Computed values

MgZr2 in C2/m, monoclinic by HSE06 → volume 24 Å³ per atom
BIn2N4Sc in C2/m, monoclinic by r2SCAN (remark: doubtful) → mean electronic relative permittivity 10.47, long-wavelength refractive index (mean over directions) 3.236
GaSiTi in Cmcm, orthorhombic, (001) biaxial strain, ε∥ = +2.4%, ε⊥ = 0 by LDA → density of states within about 0.2 eV of the Fermi level 0.515 states/eV per atom, energy relative to the unstrained cell 14.59 meV/atom, mean in-plane stress, positive in tension 6.390 GPa
Ti3Pt2Al in P4/mmm by TM → formation energy -0.7 eV per atom
CGe2Si2Sn in P1, triclinic by PET-OMAD-S (machine-learned potential) → bulk modulus 88 GPa
Se5SnZn4 in I-4, tetragonal by LMBJ → calculated band gap 2.1 eV
ordered In0.25Ga0.75As in Pmm2, orthorhombic, (010)-plane biaxial strain: +1% by vdW-DF3-opt2 → volume 25 Å³ per atom
BiCu2LaO2Te2 in P4mm, tetragonal by SevenNet-l3i5 (machine-learned potential) → volume 21 Å³ per atom
HfPt3S8 in P-3m1, trigonal, (0001)-plane biaxial strain: +3% by HSE06+D3(BJ) (remark: without LO-TO splitting) → highest zone-center phonon frequency 355 cm⁻¹
LiIrSSe in R3m by r2SCAN → hole mass (harmonic mean over directions) 1.047 m_e
Hg2Mg2Te7Zn3 in R3m, rhombohedral by HSE06 (remark: without LO-TO splitting) → highest zone-center phonon frequency 281 cm⁻¹
Fe2Ti3Zn in P4/mmm, tetragonal by HSEsol → elastic constant C33 280.0 GPa, elastic constant C44 124.8 GPa, Poisson's ratio (Hill average) 0.241, longitudinal speed of sound in a polycrystal 7.149 km/s, transverse speed of sound in a polycrystal 4.176 km/s, elastic Debye temperature 585.1 K
ClLi4N in R-3m, rhombohedral, (0001)-plane biaxial strain: +1% by PBEsol → lattice constant a 3.648 Å, lattice constant c 19.54 Å, density 1.708 g/cm³, mean distance to the nearest neighbour 2.074 Å, shortest distance from N to its first shell of neighbours 1.899 Å, longest distance from N to its first shell of neighbours 2.119 Å [expt.: unstrained ClLi4N (R-3m): a = 3.661, c = 19.743 Å (powder X-ray diffraction)]
VAuGa in P-62m, on the lattice of VIrGa by r2SCAN → mean distance to the nearest neighbour 2.565 Å, mean distance from the Au site to its 11 nearest neighbours 2.654 Å
Mg2Si in Fm-3m by PBEsol (remark: doubtful: the gap is so narrow that the bands may be crossed or inverted) → calculated band gap 0.1 eV [expt.: band gap = 0.77 eV (antifluorite, 0 K, indirect)]
MgCd2SeTe2 in Cm by PET-MAD-S 1.6 (machine-learned potential) → volume 32 Å³ per atom
Cl2FOP in P2_1/c, monoclinic, at 2 GPa by r2SCAN+D3(BJ) → lattice constant a 8.796 Å, lattice constant b 5.421 Å, lattice constant c 8.606 Å, density 2.460 g/cm³, mean distance to the nearest neighbour 1.678 Å, shortest distance from P to its first shell of neighbours 1.455 Å
Ag2KPSe4 in I-42m, tetragonal by HSEsol → calculated band gap 1.4 eV
ordered Mo0.5W0.5Fe4 in Cmmm, orthorhombic by r2SCAN+rVV10 → formation energy 0.1 eV per atom
Ag2AuCu in P4/mmm, tetragonal by PBEsol → elastic Debye temperature 230.7 K
O2PdRb2 in Immm, orthorhombic by PBEsol → mean electron effective mass 1.84 electron masses
Ge in Cmmm, orthorhombic by LDA → volume 18 Å³ per atom [expt.: Ge (Fd-3m): volume = 22.64 Å³/atom (298 K, diffraction)]
Co4NiPt3 in C222, orthorhombic by PET-OMat-S (machine-learned potential) → bulk modulus 146 GPa
LaTiO in P4/nmm by r2SCAN → net magnetic moment 0.4 μB per atom
LaClBrI in R3m by HSE06+D3 → density 4.462 g/cm³, mean distance to the nearest neighbour 3.076 Å, lattice constant a 4.810 Å, lattice constant c 21.24 Å, mean distance from the Cl site to its 3 nearest neighbours 2.778 Å
epsilon-NTi2, (110)-plane biaxial strain: -1% by MACE-MPA-0 (machine-learned potential) → energy relative to the unstrained cell 3.510 meV/atom, mean in-plane stress, positive in tension -4.658 GPa
HfIn3Pt3Zr2 in Amm2, orthorhombic by HSE06 → density of states within about 0.2 eV of the Fermi level 0.200 states/eV per atom
AgAlF6 in R-3 by HSE06 (remark: doubtful: a missing or small moment may come from starting with too little spin, or none) → density of states within about 0.2 eV of the Fermi level 0.898 states/eV per atom
BaGeO in R-3m, rhombohedral by HSE12s → density of states within about 0.2 eV of the Fermi level 0.237 states/eV per atom
Al2GaPdSr2 in P-6m2, hexagonal by OFR2 → density of states within about 0.2 eV of the Fermi level 0.669 states/eV per atom
In3AlSe6 in R3, +1.5% biaxial strain in the (0001) plane by PBEsol → density of states within about 0.2 eV of the Fermi level 0.126 states/eV per atom, energy relative to the unstrained cell 4.262 meV/atom, mean in-plane stress, positive in tension 1.854 GPa
IrNi2 in P-6m2, hexagonal by PBEsol → formation energy 0.1 eV per atom